| formula | space group | system | theory | remark | calculated band gap [eV] | measured |
|---|---|---|---|---|---|---|
| BaPtZn2Si | I4mm | on the lattice of BaPtZn2Ge | r2SCAN+SOC | - | 0.00 | - |
| Ca$_{3}$SnTe$_{4}$ | I$\bar{4}$2m | - | B1WC | - | 1.82 | - |
| Mg$_{2}$CdZnTe$_{4}$ | P$\bar{4}$m2 | under 3 GPa | rSCAN | - | 2.19 | - |
| Ba$_{3}$Sc$_{4}$O$_{9}$ | R$\bar{3}$m | - | SCAN0 | - | 6.01 | - |
| Nb$_{2}$Cu$_{3}$Ag | P$\bar{6}$m2 | - | r2SCAN | - | 0.00 | - |
| half-Heusler ScAuSn | - | - | HSE12 | - | 0.42 | - |
| RbMgSbI$_{6}$ | P312 | under 6 GPa | r2SCAN | - | 2.42 | - |
| InAl3Ga2N6 | Cm | - | HSE06 | - | 3.73 | - |
| VNi2Sn | Fm-3m | on the lattice of NbNi2Sn | PBEsol+SOC | - | 0.00 | - |
| InAl$_{4}$P$_{3}$As$_{2}$ | Imm2 | (001)-plane biaxial strain: -1.2% | PBEsol | - | 1.30 | - |
| Cd2Zn4SOTe4 | C2 | - | GW (G0W0@PBE) | - | 0.84 | - |
| In$_{4}$Si$_{3}$GeO$_{14}$ | Pm | - | HSE06 | - | 3.91 | - |
| NbSe$_{2}$Cl$_{2}$ | C2/m | - | rVV10 | - | 0.36 | - |
| Nb$_{3}$TiC$_{2}$N$_{2}$ | Pmm2 | - | HSE06 | - | 0.00 | - |
| RbO | Immm | - | BLYP | - | 1.82 | - |
| BeCdSe2 | Cm | - | PBEsol | - | 1.48 | - |
| In$_{4}$AlP$_{3}$N$_{2}$ | Cm | - | MS-PBEl | - | 0.00 | - |
| zinc-blende GaSb | F-43m | +2.4% shear strain between [001] and [110] | HSE06 | - | 0.72 | unstrained GaSb (F-43m): band gap = 0.67 eV (298 K) |
| beta-HgS | F-43m | +1% biaxial strain in the (001) plane | PBEsol | - | 0.00 | HgS (F-43m): optical gap = 0.54 eV (film, absorption edge from transmission and reflection) |
| AlSe | R$\bar{3}$m | - | r2SCAN | - | 1.63 | - |
| Lu4PAsBiSb | P2/m | - | HSE06 | - | 0.00 | - |
| K$_{3}$La$_{2}$YTe$_{6}$ | C2/m | - | LDA | - | 1.25 | - |
| SrSnF6 | R-3, rhombohedral | at the lattice parameters of BaSnF6 | HSE06 | doubtful | 7.14 | - |
| Ga$_{2}$Se$_{2}$S | Cm | -4.5% biaxial strain in (100), no Poisson relaxation | PBE0+SOC | - | 2.29 | - |